Simulation summary

| Crystal | Space group | Case | observed | Theory | Remark | Result |
|---|---|---|---|---|---|---|
| CeAu2Al | Fm-3m | - | - | r²SCAN | doubtful | atomic volume 21.1 Å^3/atom |
| Sc2TeS | R3m | +2% biaxial strain in the (11-20) plane, other dimensions held | - | PET-OMat-S (machine-learned potential) | - | min. optical phonon freq. at Γ (imag. as negative) 125.1 cm^-1 |
| TiMoVCrC2 | P4mm | - | - | HSEsol | - | theoretical band gap Eg 0.00 eV |
| triclinic Cd2 Hg4 S3 Se3 | P1 | - | - | PET-OMAD-S (machine-learned potential) | - | atomic volume 26.8 Å^3/atom |
| AgAuN4Te2 | P-1 | +0.75% uniaxial strain along [010] | - | r²SCAN+D3(BJ)-ATM+SOC | - | atomic volume 26.7 Å^3/atom |
| LiLaSe2 | P-3m1 | - | - | PBEsol | - | low-frequency dielectric constant 29.4 |
| monoclinic Bi1 Br1 Te1 | P21/m | - | Bi1 Br1 Te1 (ambient-pressure layered phase, BiTeI type, P3m1): highest zone-centre phonon = 152 cm⁻¹ (single crystal, 300 K, Raman spectroscopy) | PET-MAD-S 1.6+D3(BJ) (machine-learned potential) | without LO-TO splitting | highest-frequency Γ mode without LO–TO splitting 152 cm^-1 |
| monoclinic Ir1 Sn1 Te4 | C2/m | - | - | LDA | without LO-TO splitting | highest-frequency Γ mode without LO–TO splitting 179 cm^-1 |